According to the RPA on the volume (on PBEsol's orbitals), cryolite-type Na₃ScCl₆ has a V_RPA of 23.26 A^3/atom.
When Ca2SiO4 (Pnma) is measured, the volume is 13.81 Å³/atom (diffraction). At the the RPA on the volume (on r2SCAN's orbitals) level, gamma-Ca2SiO4 [Pnma] shows a V_RPA of 13.76 A^3/atom.
As measured, SiP2O7 (P21/c) has a volume of 11.01 Å³/atom (diffraction). According to the RPA on the volume (on r2SCAN's orbitals), silicon pyrophosphate [P6₃/m, no. 176] has a V_RPA of 11.52 A^3/atom.
According to the RPA on the volume (on r2SCAN's orbitals), Li₂Cu₂ZrSe₄ [C2/m, no. 12] has a V_RPA of 19.17 A^3/atom.
At the the RPA on the volume (on r2SCAN's orbitals) level, magnesium hexafluorosilicate [R3̄, no. 148] shows a V_RPA of 11.18 A^3/atom.
As measured, CaBO2(OH) (P21/c) has a volume of 10.61 Å³/atom (diffraction). At the the RPA on the volume (on r2SCAN's orbitals) level, sibirskite (CaBO₂(OH)) shows a V_RPA of 10.67 A^3/atom.
According to the RPA on the volume (on PBEsol's orbitals), Na₂SiTeO₆ [R3, no. 146] has a V_RPA of 11.44 A^3/atom.
According to the RPA on the volume (on r2SCAN's orbitals), PtAg₃ [Pm3̄m, no. 221] has a V_RPA of 16.41 A^3/atom.
At the the RPA on the volume (on r2SCAN's orbitals) level, LiPbCl₃ [Pnma, no. 62] shows a V_RPA of 22.17 A^3/atom.
Experimentally, CaAg (Cmcm) has a volume of 27.22 Å³/atom (diffraction). According to the RPA on the volume (on r2SCAN's orbitals), CaAg [Cmcm, no. 63] has a V_RPA of 26.50 A^3/atom.
According to the RPA on the volume (on r2SCAN's orbitals), silicon nitride imide [Cmc2₁, no. 36] has a V_RPA of 10.04 A^3/atom.
At the the RPA on the volume (on r2SCAN's orbitals) level, Ni₉SiSb₂ [P4/mmm, no. 123] shows a V_RPA of 12.22 A^3/atom.
According to the RPA on the volume (on r2SCAN's orbitals), MgCdZn₂Te₄ [I4̄2m, no. 121] has a V_RPA of 31.13 A^3/atom.
According to the RPA on the volume (on r2SCAN's orbitals), TaNi₉Sb₂ [P4/mmm, no. 123] has a V_RPA of 12.67 A^3/atom.
According to the RPA on the volume (on r2SCAN's orbitals), MgZr₂H₆ [R3̄m, no. 166] has a V_RPA of 8.84 A^3/atom.
According to the RPA on the volume (on r2SCAN's orbitals), LaThH4 [P4/mmm] has a V_RPA of 14.02 A^3/atom.
At the the RPA on the volume (on PBEsol's orbitals) level, K₂NaAlO₃ [C2/m, no. 12] shows a V_RPA of 15.69 A^3/atom.
According to the RPA on the volume (on r2SCAN's orbitals), Li₃BiZn₂O₆ [C2/m, no. 12] has a V_RPA of 10.08 A^3/atom.
At the the RPA on the volume (on r2SCAN's orbitals) level, BiInTe₂ [R3̄m, no. 166] shows a V_RPA of 33.24 A^3/atom.
At the the RPA on the volume (on r2SCAN's orbitals) level, KSrCeSbO₆ [F4̄3m, no. 216] shows a V_RPA of 14.66 A^3/atom.
According to the RPA on the volume (on r2SCAN's orbitals), Sr₄SbAsO [I4mm, no. 107] has a V_RPA of 28.77 A^3/atom.
According to the RPA on the volume (on r2SCAN's orbitals), MgHgTe₂ [R3m, no. 160] has a V_RPA of 34.00 A^3/atom.
According to the RPA on the volume (on r2SCAN's orbitals), AlSiO₃ [P3̄1m, no. 162] has a V_RPA of 10.83 A^3/atom.
At the the RPA on the volume (on r2SCAN's orbitals) level, Mg2Ga2Se5 [P-3m1] shows a V_RPA of 23.27 A^3/atom.